DFT results

According to LDA, BaWSb2 (I4/mmm) (remark: doubtful) has an electronic DOS in a window of about ±0.2 eV centered on the Fermi energy of 0.426 states/eV per atom.
At the r2SCAN level, ordered Mg₀.₂₅Zn₀.₇₅Cl₂ (Immm) shows an orientationally averaged effective hole mass (harmonic average) of 1.456 mₑ.
According to LDA, Si2CGe (P-6m2) (remark: doubtful: it includes the strain energy of another functional's geometry) has a ΔE_f of 1.28 eV/atom.
At the PET-OMAD-S (machine-learned potential) level, TaNbAs2 (Pm) shows a V/N of 19.6 A^3/atom.
Experimentally, unstrained ScAlO3 (Pnma) has a volume of 9.30 Å³/atom (293 K, diffraction). According to PBEsol, scandium aluminate (ScAlO₃) (R32) (uniaxial strain ε = +1% along [0001]) has a V/N of 10.1 A^3/atom.
At the PET-OMat-S (machine-learned potential) level, Mg2SnGeO6 (R3) shows an elastic modulus C44 of 68.33 GPa, a ν (Hill average) of 0.268, a polycrystalline longitudinal sound velocity of 7.062 km/s, a v_t (polycrystal) of 3.974 km/s and a Debye temperature from elastic wave velocities of 593.9 K.
At the PBEsol level, Sn2LaTaO6 (Pmm2) shows a CBM effective mass of 0.38 mₑ.
According to PET-OMat-S (machine-learned potential), Cd6S3Se2Te (Cm) has a Voigt–Reuss–Hill shear modulus of 15.64 GPa and a Young's modulus (Voigt–Reuss–Hill average) of 42.12 GPa.
At the PBE level, Ge₅Si₉ (R3m) (uniaxial strain ε = -1.5% along [0001]) shows a mean strain normal to the load axis of 0.242 %.
At the HSE06@PBE level, HfPbSr₂O₆ (P4/mmm) (at p = 8 GPa) shows a calculated VBM–CBM gap of 2.24 eV.
At the PBEsol level, tantalum phosphide (TaP) (I4₁md) (-2.4% [100] uniaxial strain, lateral dimensions fixed) shows a ΔE vs. the undeformed cell of 11.01 meV/atom and a σ_uniaxial (tensile > 0) of -9.683 GPa.
At the PET-OMat-S (machine-learned potential) level, Pd4Ni2Ge3 (Amm2) shows a bulk modulus of 154 GPa.
At the PBE level, Mn₄SrAs₆ (P1̄) shows a V/N of 18.8 A^3/atom.
Experiment gives unstrained PtTe2 (P-3m1) a volume of 24.43 Å³/atom (diffraction). According to PBE+D3(BJ), 1T-platinum ditelluride (+1% equibiaxial strain in (101̄0)) has a V/N of 24.5 A^3/atom.
As measured, unstrained CdSnO3 (Pnma) has an optical gap of 3.0 eV (at an unstated temperature). According to PBE, cadmium metastannate (CdSnO₃) (C2/m) (-1% equibiaxial strain in (010)) has a calculated minimum direct energy gap of 0.404 eV.
According to BLYP, In6As (R-3m) has a V/N of 39.3 A^3/atom.
At the PBEsol level, cubic perovskite lithium barium fluoride ([110]–[001] shear strain: +4.5%) shows a ΔE vs. the undeformed cell of 3.853 meV/atom and a shear stress τ of 2.216 GPa.
According to r2SCAN, Ga₆AsSb₅ (Cm) has a minimum distance from As to its nearest neighbors of 2.489 Å and a maximum first-shell bond length around arsenic of 2.543 Å.
According to PET-OMat-S+D3(BJ) (machine-learned potential), indium oxybromide (InOBr) (Pmmn) has a V/N of 21.7 A^3/atom.
At the SCAN level, ordered MoS₁.₂₅Se₀.₂₅Te₀.₅ (Cm) (remark: doubtful) shows an orientationally averaged effective hole mass (harmonic average) of 0.927 mₑ.
At the PBEsol level, ScIn2AlN4 (P-42m) (on the lattice of ScGa2AlN4) shows an orientationally averaged effective hole mass (harmonic average) of 1.221 mₑ.
Experimentally, RhZr (CsCl-type, Pm-3m) at ambient pressure has a = 3.255 Å (high-temperature form). At the PBE level, CsCl-type RhZr (at p = 4 GPa) shows an a of 3.269 Å, a density of 9.226 g/cc, a nearest-neighbor distance averaged over all atoms of 2.831 Å and an average distance from the Zr site to its 8 nearest neighbors of 2.831 Å.
At the PBEsol level, InScYN₃ (P3m1) shows a ΔE_f of -1.21 eV/atom.
At the PBEsol level, manganese metavanadate (MnV₂O₆) (C2/m) (using the CoV₂O₆ cell parameters) shows a nearest-neighbor distance averaged over all atoms of 1.734 Å and an average distance from the Mn site to its 6 nearest neighbors of 2.036 Å.